{"compound": "B11 TiAg", "space_group": "P4/nmm", "method": "PET-OMAD-S (machine-learned potential)", "volume [Å³/atom]": 16.5, "expt.": "TiAg (P4/mmm): volume 17.17 Å³/atom (diffraction)"}
{"compound": "B1 strontium selenide", "method": "GGA-PBEsol", "Poisson's ratio (Hill average)": 0.235, "longitudinal speed of sound in a polycrystal [km/s]": 4.268, "transverse speed of sound in a polycrystal [km/s]": 2.511, "elastic Debye temperature [K]": 267.1}
{"compound": "roquesite (copper indium sulfide)", "method": "GGA-PBEsol", "shear modulus (Hill average) [GPa]": 26.55, "Young's modulus (Hill average) [GPa]": 71.31, "elastic constant C11 [GPa]": 96.17, "elastic constant C12 [GPa]": 64.70, "elastic constant C13 [GPa]": 65.74, "elastic constant C33 [GPa]": 97.12}
{"compound": "Sr3MgO4", "space_group": "Pm-3m", "method": "PBEsol+D3(BJ)", "bulk modulus [GPa]": 108}
{"compound": "bcc tantalum", "system": "+3% biaxial strain in the (001) plane", "method": "PET-OMAD-S (machine-learned potential)", "energy relative to the unstrained cell [meV/atom]": 11.90, "mean in-plane stress, positive in tension [GPa]": 3.967}
{"compound": "MgZnO2", "space_group": "R-3m", "system": "+1.5% biaxial strain in the (11-20) plane, other dimensions held", "method": "GGA-PBEsol", "energy relative to the unstrained cell [meV/atom]": 4.966, "mean in-plane stress, positive in tension [GPa]": 5.781}
{"compound": "Sb2AlP3", "space_group": "I-4m2", "method": "PBE+D3(BJ)", "density of states within about 0.2 eV of the Fermi level [states/eV per atom]": 0.253}
{"compound": "NiAs-type SnCu", "space_group": "P63/mmc", "system": "at 6 GPa", "method": "GGA-PBEsol", "volume [Å³/atom]": 17.3, "expt.": "SnCu (P63/mmc) at ambient pressure: volume 19.33 Å³/atom (diffraction)"}